Computed values

Compound	Symmetry	System	Theory	Remark	Result	lab value
Al₂SrO₄	Pnma	at 2.5 GPa	PBEsol	-	lowest zone-center optical phonon frequency (negative if imaginary) 105.7 1/cm; average high-frequency dielectric constant 3.685; mean long-wavelength refractive index 1.919	Al2SrO4 (P21) at ambient pressure: refractive index = 1.663 (at 589 nm, greatest principal value)
MoP	P-6m2	-	LDA	-	average DOS within approximately ±0.2 eV of the Fermi level 0.408 states/eV per atom; Fermi-surface average of v_F 6.015 10⁵ m/s	-
Y₂BaS₃	P-3m1	-	r2SCAN	-	phonon resistivity ρ_ph perpendicular to c at room temperature 26.13 μΩ-cm; phonon-limited resistivity along the c axis at room temperature 32.49 μΩ-cm; electron-phonon mass enhancement parameter λ 0.408; mean free path of electrons at room temperature 7.025 nm	-
YV2Al4	I4/mmm	-	HSE12s	-	calculated bandgap energy 0.00 eV	-
Cu₂Ni₃Y	P6/mmm	(0001) biaxial strain, ε = -0.75%	r2SCAN	without LO-TO splitting	maximum zone-center phonon frequency (no LO-TO splitting) 312 1/cm	-
NaRbTeI₆	P312	-	PBEsol	without LO-TO splitting	maximum zone-center phonon frequency (no LO-TO splitting) 171 1/cm	-
3C-SiC	F-43m	strained +2.25% in shear between [110] and [001]	DD-PBE0	-	calculated bandgap energy 2.21 eV	unstrained SiC (3C, F-43m): band gap = 2.3 eV (indirect)
Al₂Sr₃As₄	C2/c	-	r2SCAN+D3(BJ)	-	average high-frequency dielectric constant 7.981; mean long-wavelength refractive index 2.825	-
In₅P₂AsBi₂	R3m	-	PBEsol	without LO-TO splitting	maximum zone-center phonon frequency (no LO-TO splitting) 305 1/cm	-
Ga₂Ag₂SeSTe₂	C2	-	WC	-	calculated bandgap energy 0.54 eV	-
InMn₂AgTe₄	I-42m	(001) biaxial strain, ε = -0.75%	r2SCAN	-	net magnetic moment μ 0.00 μB/atom	-
Ca₃SeSi₂C	Cmmm	-	r2SCAN	-	volume per atom 27.6 Å3/atom	-
oP10-CrB₄	-	-	PET-OMAD-S (machine-learned potential)	-	volume per atom 7.2 Å3/atom	CrB4 (Immm): volume = 7.48 Å³/atom (293 K, diffraction)
CsNCO	R3m	-	WC	-	C33 26.10 GPa; C44 1.86 GPa; Poisson's ratio from the Hill-averaged bulk and shear moduli 0.402; isotropic aggregate V_P 2.635 km s⁻¹; polycrystalline transverse sound velocity 1.068 km s⁻¹; Debye characteristic temperature from elastic data 121.0 K	-
TiLi₂K₂Se₄	C222	strained +2.25% in shear between [100] and [001]	AM05	-	calculated smallest direct gap 1.762 eV	-
NaKSbH	P3m1	-	vdW-DF2	without LO-TO splitting	maximum zone-center phonon frequency (no LO-TO splitting) 1554 1/cm	-